First-principles data

Within DFT (PBEsol), the gamma′-trinickel aluminide (111) surface (Pm-3m) (6.1 Å thick) is found to have an average nearest-neighbor distance of 2.456 Å, a distance between the top and bottom atomic planes of the slab of 4.151 Å and a shortest interatomic distance of 2.448 Å.
Within DFT (PBEsol), monoclinic Al2In2N3As (Pm) is found to have a length of lattice vector a of 5.615 Å, a unit-cell parameter b of 3.528 Å and a unit cell dimension c of 6.196 Å.
An atomically thin sheet of rhombohedral ordered GaTe0.5Se0.5 (R3m) (3-layer-thick film) was studied in PBE+D3(BJ), where its cleavage energy equals 0.3 J m-2.
Within r2SCAN+rVV10, a neutral Zr monovacancy in cubic perovskite BZO (40-atom simulation cell, with respect to the elemental phases) (remark: doubtful: it includes the strain energy of another functional's geometry) is found to have a formation enthalpy of 17.5 eV.
Experiment gives CuS (P63/mmc) a = 3.794, c = 16.341 Å (hexagonal covellite, powder, XRD). covellite cupric sulfide was studied in r2SCAN meta-GGA, where its length of lattice vector a equals 3.773 Å and its unit cell dimension c equals 16.34 Å.
rhombohedral WSiC2 (R3m) was studied in WC, where its density of states within about 0.2 eV of the Fermi energy equals 0.389 states/eV per atom and its Fermi-surface average of v_F equals 3.459 10⁵ m/s.
Mo at the Ta position (site 1 of 3) in rhombohedral zirconium tantalum carbide ZrTa6C7 (R-3m) (with 5.56% molybdenum) was studied in DFT (PBEsol), where its length of lattice vector a equals 3.157 Å, its unit cell dimension c equals 54.13 Å, its doped-site bond distance d_avg, averaged over the 6 nearest neighbours equals 2.225 Å and its volumetric strain based on volume per atom equals -0.330 %.
Within DFT (PBEsol), the rhombohedral tin arsenide Sn4As3 (10-11) surface (R-3m) (7.0 Å thick) is found to have an E_surf of 0.6 J m-2.
Within DFT (PBEsol), an atomically thin sheet of ordered ZrSTe0.25Se0.75 (remark: doubtful) is found to have an electron affinity (EA) of 5.2 eV.
the rhombohedral Al2NP (10-10) surface (R-3m) (5.4 Å thick) was studied in DFT (PBE), where its work function φ equals 4.6 eV.
the monoclinic lithium aluminum gallium oxide Li3Al2GaO6 (010) surface (C2/m) (4.3 Å thick) was studied in r2SCAN meta-GGA, where its E_surf equals 2.4 J m-2.
Within PET-OMat-S (machine-learned potential), the (100) surface of MnCoAs (P4/nmm) (3.6 Å film) is found to have an E_surf of 1.3 J m-2.
Within HSE03, a (0001) slab of trilithium bismuthide (film thickness ~8 Å) is found to have a calculated energy band gap of 1.3 eV.
Within optB86b-vdW, the (0001) surface of Mn3Fe4 (R-3m) (5.6 Å film) (remark: doubtful) is found to have a density of states within about 0.2 eV of the Fermi energy of 1.008 states/eV per atom, a spin polarization near the Fermi level of -1.96 % and a largest local spin magnetic moment μ_spin of 2.617 Bohr magnetons.
A (001) slab of ordered Mg0.5Zn0.5O (t_film ≈ 9 Å, surface ∥ parent {100}_cubic) was studied in PBEsol+D3(BJ), where its electron affinity (EA) equals 3.4 eV.
Within DFT (PBE), a (001) slab of niobium(IV) carbide (film thickness ~9 Å) is found to have a density of states within about 0.2 eV of the Fermi energy of 0.413 states/eV per atom.
Within r2SCAN meta-GGA, the V2CAs MAX phase (11-20) surface (6.1 Å thick) is found to have an average nearest-neighbor distance of 2.112 Å, a distance between the top and bottom atomic planes of the slab of 5.488 Å and a shortest interatomic distance of 1.978 Å.
A neutral S self-interstitial in orthorhombic ordered WS0.5Se1.5 (Pmn2_1) (24-atom simulation cell) was studied in GFN1-xTB (tight binding), where its calculated widest gap in the density of states around E_F equals 0.646 eV and its calculated E_LUMO − E_HOMO equals 0.646 eV.
Within DFT (PBE), a neutral Ge-on-C antisite (site 1 of 3) in Ge2Si7C3 (Cm) (36-atom cell, from the pure elements) is found to have a formation enthalpy of -0.9 eV.
Within r2SCAN meta-GGA, trigonal tantalum niobium nitride TaNbN (P31m) is found to have a length of lattice vector a of 5.299 Å and a unit cell dimension c of 4.958 Å.
the orthorhombic titanium palladium silicide TiPdSi2 (100) surface (Pmn2_1) (7.8 Å thick) was studied in rSCAN, where its work function φ equals 4.7 eV.
Within r2SCAN meta-GGA, W at the vanadium position in tetragonal rutile vanadium(IV) oxide (1-in-8 replacement) is found to have a length of lattice vector a of 4.583 Å, a unit cell dimension c of 2.882 Å, a doped-site bond distance d_avg, averaged over the 6 nearest neighbours of 1.921 Å and a volumetric strain based on volume per atom of 3.366 %.
rhombohedral ordered In0.5Ga0.5BiO3 (R3) was studied in WC, where its V/N equals 13 Å3/atom.
As measured, Si3N4 (phase not stated) has a mean surface energy of 1.8 J/m² (clean powder). Within non-SCC DFTB (tight binding), the β-trisilicon tetranitride (0001) surface (4.4 Å thick) is found to have an E_surf of 1.6 J m-2.
Within DFT (PBEsol), a neutral Se monovacancy (3-fold site) in a sheet of antimony(III) selenide (35-atom simulation cell) is found to have an IP of 5.0 eV.
The (11-20) surface of CoAgAs2 (P-3m1) (7.6 Å film) was studied in DFT-LDA (remark: doubtful: it includes the strain energy of another functional's geometry), where its E_surf equals 1.1 J m-2.
Within DFT (PBEsol), a sheet of NbSSe is found to have a length of lattice vector a of 3.359 Å, an average nearest-neighbor distance of 2.500 Å, a vertical height h between the lowest and highest atoms of 3.228 Å and an average nearest-neighbor distance around Se (CN = 3) of 2.596 Å.
Within DFT (PBEsol), Cu at the Ni position (site 1 of 4) in tetragonal intermetallic Fe2PtNi9 (P4/mmm) (with 5.56% copper) is found to have a density of states within about 0.4 eV of the Fermi energy of 1.066 states/eV per atom, a spin polarization near the Fermi level of -47.93 %, a M_tot per cell of 21.4 Bohr magnetons and a largest local spin magnetic moment μ_spin of 2.818 Bohr magnetons.
the 9R metallic lithium (11-20) surface (R-3m) (4.6 Å thick) was studied in DFT (PBEsol), where its density of states within about 0.4 eV of the Fermi energy equals 0.543 states/eV per atom.
Within PBE+D3(BJ), an atomically thin sheet of rhombohedral ordered Mo0.25W0.75S2 (R3m) (2-layer-thick film) (remark: doubtful) is found to have an IP of 5.2 eV.
monoclinic ordered BiSbSe1.5Te1.5 (Cm) was studied in r2SCAN+D3(BJ), where its calculated smallest valence-to-conduction band gap at the same k-point equals 0.302 eV.
A neutral Se monovacancy (site 3 of 3) in trigonal ordered GaSe0.75S0.25 (P3m1) (32-atom simulation cell, with respect to the elemental phases) was studied in PBE+D3(BJ), where its formation enthalpy equals 2.8 eV.